PBEsol predicts that Zr4AuIn3 [P4/mmm] (remark: without LO-TO splitting) has a top zone-centre optical mode of 194 cm-1.
r2SCAN predicts that AuNCO [Cmcm] (remark: without LO-TO splitting) has a top zone-centre optical mode of 2195 cm-1.
PBEsol gives AgAl2O3I [Cm] (remark: without LO-TO splitting) a top zone-centre optical mode of 861 cm-1.
PET-MAD-S 1.6 (machine-learned potential) predicts that RbIn2TlSe4 [P-6m2] has a cell volume per atom of 28.0 Å³/atom.
HSE06 predicts that Sn3NO4F3 [R3] (pressure: 10 GPa) (remark: doubtful: two programs disagree under PBEsol) has a volume strain ε_V of -28.16 %.
r2SCAN gives SrCaCdTeO6 [Cm] a computed bandgap of 2.49 eV.
MACE-MPA-0 (machine-learned potential) gives Mg6Zr2NbPb3 [C2/m] a modulus of rigidity (Hill average) of 33.31 GPa, a Hill-averaged Young's modulus of 85.33 GPa, an isotropic Poisson ratio (VRH) of 0.281, a speed of sound (longitudinal, polycrystalline) of 4.066 km s⁻¹, a speed of sound (shear waves, polycrystal) of 2.245 km s⁻¹ and a θ_D from the mean sound velocity of 266.5 K.
PBEsol predicts that SrAgGe3 [Fmm2] has a DOS within ~0.4 eV of E_F of 0.282 states/eV per atom.
SevenNet-0 (machine-learned potential) gives Pb3ZnSe4 [I-42m] (on the lattice of Hg3ZnSe4) (remark: without LO-TO splitting) a top zone-centre optical mode of 234 cm-1.
PET-MAD-S 1.6 (machine-learned potential) predicts that CaLa3Al8 [P3m1] has a C44 of 40.83 GPa, an isotropic Poisson ratio (VRH) of 0.239, a speed of sound (longitudinal, polycrystalline) of 4.933 km s⁻¹, a speed of sound (shear waves, polycrystal) of 2.888 km s⁻¹ and a θ_D from the mean sound velocity of 338.3 K.
PBEsol gives CsKS [R-3m] a C33 of 24.68 GPa, a C44 of 9.96 GPa, an isotropic Poisson ratio (VRH) of 0.302, a speed of sound (longitudinal, polycrystalline) of 3.021 km s⁻¹, a speed of sound (shear waves, polycrystal) of 1.610 km s⁻¹ and a θ_D from the mean sound velocity of 159.4 K.
r2SCAN gives Pb2O3 [P2_1/c] (pressure: 8 GPa) (remark: without LO-TO splitting) a top zone-centre optical mode of 615 cm-1.
PBEsol predicts that B1 MgO (under uniaxial strain of +1.6% in the [110] direction) has a strain energy of 2.208 meV/atom and a uniaxial tensile stress (negative in compression) of 4.662 GPa.
PET-OMAD-S (machine-learned potential) predicts that CaLuS2 [P63/mmc] has a formation energy from the elements of -1.93 eV per atom.
HSE06+D3 gives 3R-WS2 (+3.6% [11-20]/[1-100] shear strain) (remark: without LO-TO splitting) a top zone-centre optical mode of 457 cm-1. In the lab, WS2 (P63/mmc) shows a highest zone-centre phonon of 438 cm⁻¹ (at 300 K, by infrared reflectance, on a pressed pellet).
PBEsol gives TaIrRhAl [I-4m2] a compression modulus of 257 GPa.
SevenNet-l3i5 (machine-learned potential) predicts that Ni4SnSiO8 [F-43m] (pressure: 2 GPa) has a cell volume per atom of 10.3 Å³/atom.
r2SCAN predicts that LuScIn4S8 [C2/m] (under biaxial strain of -2% in the (010) plane) has a lowest Γ-point phonon frequency excluding acoustic modes (imaginary reported as negative) of 53.32 cm-1.
PBEsol predicts that SrAl2S4 [I422] (+1.6% biaxial strain in (110), no Poisson relaxation) (remark: without LO-TO splitting) has a top zone-centre optical mode of 493 cm-1.
rigid-ion Morse (force field) predicts that ZnSnO3 [Amm2] has a lowest Γ-point phonon frequency excluding acoustic modes (imaginary reported as negative) of -56.89 cm-1.
B1WC gives CsZnInBr5Cl [P1] (remark: doubtful: it includes the strain energy of another functional's geometry) a ΔE_mix vs. P312 CsZnInCl6 and P312 CsZnInBr6 of 0.188 meV/atom.
HSE06 predicts that Ba4Li3AgP4 [Imm2] has a computed bandgap of 1.39 eV.
PET-OMat-S (machine-learned potential) predicts that YPd2Ge2 [I4/mmm] (remark: without LO-TO splitting) has a top zone-centre optical mode of 256 cm-1.
PET-MAD-S 1.6 (machine-learned potential) predicts that PbSiN2 [I-42d] has a lowest Γ-point phonon frequency excluding acoustic modes (imaginary reported as negative) of -191.2 cm-1.
r2SCAN predicts that GaGeSb2 [R-3m] has a crystal density of 6.712 g/cm^3, a ⟨d_NN⟩ of 2.878 angstrom, an a-axis lattice constant of 4.064 angstrom, a lattice parameter c of 20.03 angstrom and an average nearest-neighbor distance at the 6-coordinate Ga site of 2.877 angstrom.
HSE12s gives InNiCu2Sn8 [I4/mmm] a cell volume per atom of 23.9 Å³/atom.
HSE06 gives SrMgAu2Zn2 [P-3m1] a formation energy from the elements of -0.52 eV per atom.
r2SCAN gives Mg2MnHgTe4 [P3m1] (at the lattice parameters of Mg2CdHgTe4) a magnetic moment of 0.62 μ_B/atom.
PBEsol predicts that Mg3ZnCd [Cm] (remark: doubtful: it relaxed to a cell whose proportions differ from the given one's by over 8%) has a DOS within ~0.4 eV of E_F of 0.325 states/eV per atom, a highest Gamma-point phonon wavenumber of the calculated cell of 290.8 cm-1 and a ΔE_mix vs. Immm Mg3Zn2 and Immm Mg3Cd2 of 8.757 meV/atom.
HSEsol predicts that Ni3PdSi8 [Pm-3m] has a DOS within ~0.4 eV of E_F of 0.209 states/eV per atom.
AM05 gives LaNbS4 [C2/c] (remark: doubtful: it includes the strain energy of another functional's geometry) a formation energy from the elements of -1.32 eV per atom.
HSE06 predicts that AlB2N3 [P63mc] (-0.5% biaxial strain in the (0001) plane) has a computed bandgap of 5.16 eV.